Simulation summary

## Cs3B3Se10 (P-1)
r2SCAN+rVV10 results
magnetic moment: 0.00 μB per atom

## InBa (Cmcm)
rev-vdW-DF2 results
cell volume per atom: 39.3 A^3/atom

## Cd5OS4 (I-4m2)
r2SCAN+rVV10 results
compression modulus: 69 GPa

## Ga7Li2 (Cm), (3 1 -1) facet
r2SCAN results
remark: may be polar
surface energy σ: 0.85 J/m2

## C11b CuHf2
r2SCAN results
cell volume per atom: 18.5 A^3/atom
experimental value: volume = 18.64 Å³/atom (diffraction)

## MnZr4P6O24 (R-3)
r2SCAN results
compression modulus: 100 GPa

## In3Pt2 (P-3m1)
r2SCAN+rVV10 results
degree of current spin polarization (negative when minority-spin dominated): 0.00 %
rms electron velocity at the Fermi level: 10.49 10⁵ m/s
lowest plasma frequency ω_p along any direction: 4.21 eV
resistivity–mean free path product: 18.4 10⁻¹⁶ Ω m²
ρ × λ (best axis): 15.6 10⁻¹⁶ Ω m²
ρ_0λ along the worst transport axis: 28.7 10⁻¹⁶ Ω m²

## Sr3Li4Ge2N6 (C2/m)
r2SCAN results
ΔH_f: -0.73 eV per atom

## Ca3MgSe4 (P4/mmm), (110) surface
r2SCAN results
VBM depth below vacuum: 5.05 eV

## GaMg2AgSe4 (I-42m), (1 0 2) facet
r2SCAN results
VBM depth below vacuum: 5.85 eV

## L12 Pt3V, (2 1 1) facet
r2SCAN results
electron work function: 4.95 eV

## Sc2SbTe (P63/mmc)
r2SCAN+rVV10 results
cell volume per atom: 25.4 A^3/atom

## Th3SmN4 (Pm-3m), (3 1 0) facet
r2SCAN results
surface energy σ: 1.51 J/m2

## CuGeAsS (Pca21)
r2SCAN results
electronic contribution to the dielectric constant: 13.31

## GaCo2Ge2 (P-3m1)
r2SCAN, from the Fermi surface results
mean plasma energy ħω_p: 3.97 eV

## N-Nb2O5 (C2/m)
r2SCAN+rVV10 results
magnetic moment: 0.00 μB per atom

## CuZn3InS5 (P1)
Kwant, on bands from HSE06 with spin-orbit coupling results
peak tunnelling current density under forward bias: 1.1 log₁₀ of A/cm²
tunnelling resistance at zero bias: -2.7 log₁₀ of Ω cm²
tunnel current density J_tun at a reverse voltage of 0.3 V: 3.1 log₁₀ of A/cm²

## Ca10As4O3 (I4/mmm)
r2SCAN+rVV10 results
G-modulus: 38 GPa
elastic modulus: 95 GPa

## Rh4Ni2Hf2B (I4/mmm), (1 1 2) facet
r2SCAN results
electron work function: 4.13 eV

## KV3O7 (C2/m)
r2SCAN results
theoretical density: 3.56 g/cm³
energy relative to competing phases: 1 meV atom⁻¹
crystal binding energy relative to isolated atoms: 5.75 eV per atom

## PtPb2O4 (P4_2/mbc), temperature: 300
HSE06 results
c-axis κ_l at T = 300 K obtained by solving the BTE at the HSE06 level: 6.20 W m⁻¹ K⁻¹

## SnIrLa3 (Pnma), (0 0 1) facet
r2SCAN results
electron work function: 2.42 eV

## Al2CuAgTe4 (I-4), (1 3 2) facet
r2SCAN+rVV10 results
surface energy σ: 0.60 J/m2

## Mg3Na2F8 (C2/m)
r2SCAN+rVV10 results
compression modulus: 58 GPa

## Al4CuCa (Cmcm), (1 0 0) facet
r2SCAN+rVV10 results
surface energy σ: 1.25 J/m2

## Sn3SrSe4 (Pm-3m)
r2SCAN+rVV10 results
compression modulus: 53 GPa

## Sn6Ru4Y (I-42m)
r2SCAN results
ΔH_f: -0.33 eV per atom

## PtScSi (Pnma), (1 0 1) facet
r2SCAN results
electron work function: 3.55 eV

## V8Ni (I4/mmm)
r2SCAN results
ΔH_f: -0.07 eV per atom

## lanthanum zirconium oxide pyrochlore
HSE06 results
computed energy band gap: 5.65 eV

## alpha-manganese(IV) oxide
PBEsol with ACBN0's U's results
mean Hubbard parameter U for the p states of the most electronegative anion (ACBN0): 5.8 eV

## Rh5Mg6 (Immm)
r2SCAN, with independent particles results
k_film(193 nm): 1.21
film refractive index at 193 nm: 0.89